First-principles data

- antiperovskite Sc3SnC: r²SCAN νH 0.184, longitudinal sound velocity vl (polycrystalline) 6.896 km s⁻¹, transverse acoustic velocity vT in polycrystalline form 4.289 km s⁻¹, Debye characteristic temperature from elastic data 531.2 K
- BaAl2 (Fd-3m): GGA-PBE νH 0.203, longitudinal sound velocity vl (polycrystalline) 4.553 km s⁻¹, transverse acoustic velocity vT in polycrystalline form 2.780 km s⁻¹, Debye characteristic temperature from elastic data 308.3 K
- fluorite-type PbF2: GGA-PBE νH 0.349, longitudinal sound velocity vl (polycrystalline) 3.603 km s⁻¹, transverse acoustic velocity vT in polycrystalline form 1.736 km s⁻¹, Debye characteristic temperature from elastic data 221.9 K [measured: Poisson's ratio 0.333 (fluorite, single crystal, 300 K, Hill average of single-crystal constants, ultrasonic pulse), longitudinal speed of sound 3.431 km/s (fluorite, single crystal, 300 K, Hill average of single-crystal constants, ultrasonic pulse), transverse speed of sound 1.717 km/s (fluorite, single crystal, 300 K, Hill average of single-crystal constants, ultrasonic pulse), Debye temperature 230 K (fluorite, low-temperature limit)]
- CdTe: r²SCAN νH 0.344, longitudinal sound velocity vl (polycrystalline) 3.232 km s⁻¹, transverse acoustic velocity vT in polycrystalline form 1.578 km s⁻¹, Debye characteristic temperature from elastic data 160.9 K [measured: Poisson's ratio 0.41 (zincblende), longitudinal speed of sound 3.4 km/s (zincblende, 300 K), transverse speed of sound 1.7 km/s (zincblende, 300 K), Debye temperature 160 K (cubic)]
- cubic TiSiO4 (No. 216): r²SCAN νH 0.394, longitudinal sound velocity vl (polycrystalline) 9.150 km s⁻¹, transverse acoustic velocity vT in polycrystalline form 3.824 km s⁻¹, Debye characteristic temperature from elastic data 470.9 K
- C15 SrAl2: GGA-PBEsol νH 0.193, longitudinal sound velocity vl (polycrystalline) 5.545 km s⁻¹, transverse acoustic velocity vT in polycrystalline form 3.419 km s⁻¹, Debye characteristic temperature from elastic data 394.9 K
- B3 AlP: GGA-PBE νH 0.261, calculated Vickers hardness (empirical relation) 7.116 GPa, longitudinal sound velocity vl (polycrystalline) 7.944 km s⁻¹, transverse acoustic velocity vT in polycrystalline form 4.520 km s⁻¹, Debye characteristic temperature from elastic data 543.4 K [measured: Knoop hardness 500 kgf/mm² (zincblende), Debye temperature 687 K (300 K)]
- hcp Ni: GGA-PBE νH 0.324, longitudinal sound velocity vl (polycrystalline) 5.788 km s⁻¹, transverse acoustic velocity vT in polycrystalline form 2.951 km s⁻¹, Debye characteristic temperature from elastic data 444.0 K [measured: Ni (Fm-3m): longitudinal speed of sound 5.6 km/s (isotropic), Debye temperature 390 K (295 K); Ni (fcc, Fm-3m): transverse speed of sound 3080 m/s; Ni (phase not stated): Poisson's ratio 0.31 (commercially pure, 99.5% Ni)]
- cubic Ba2Si (No. 225): r2SCAN+D3(BJ) νH 0.280, longitudinal sound velocity vl (polycrystalline) 3.160 km s⁻¹, transverse acoustic velocity vT in polycrystalline form 1.746 km s⁻¹, Debye characteristic temperature from elastic data 166.2 K
- pyrochlore Cd2Ta2O7: GGA-PBEsol νH 0.278, longitudinal sound velocity vl (polycrystalline) 5.855 km s⁻¹, transverse acoustic velocity vT in polycrystalline form 3.246 km s⁻¹, Debye characteristic temperature from elastic data 460.7 K
- α-Sn (Fd-3m): r²SCAN νH 0.258, calculated Vickers hardness (empirical relation) 3.800 GPa, longitudinal sound velocity vl (polycrystalline) 3.718 km s⁻¹, transverse acoustic velocity vT in polycrystalline form 2.125 km s⁻¹, Debye characteristic temperature from elastic data 214.1 K [measured: Debye temperature 210 K (gray, calorimetric, low-temperature limit); Sn (I41/amd): Vickers hardness 0.05 GPa, longitudinal speed of sound 3320 m/s (298 K, rolled), transverse speed of sound 1.67 km/s (polycrystal, 295 K); Sn (beta (white tin), I41/amd): Poisson's ratio 0.33]
- cubic perovskite CaTiO3: GGA-PBE νH 0.253, longitudinal sound velocity vl (polycrystalline) 9.031 km s⁻¹, transverse acoustic velocity vT in polycrystalline form 5.190 km s⁻¹, Debye characteristic temperature from elastic data 755.9 K [measured: CaTiO3 (Pnma): Debye temperature 750 K; CaTiO3 (orthorhombic, Pnma): longitudinal speed of sound 8.84 km/s (polycrystal); CaTiO3 (perovskite, Pnma): Poisson's ratio 0.25, transverse speed of sound 5.07 km/s (isotropic aggregate value)]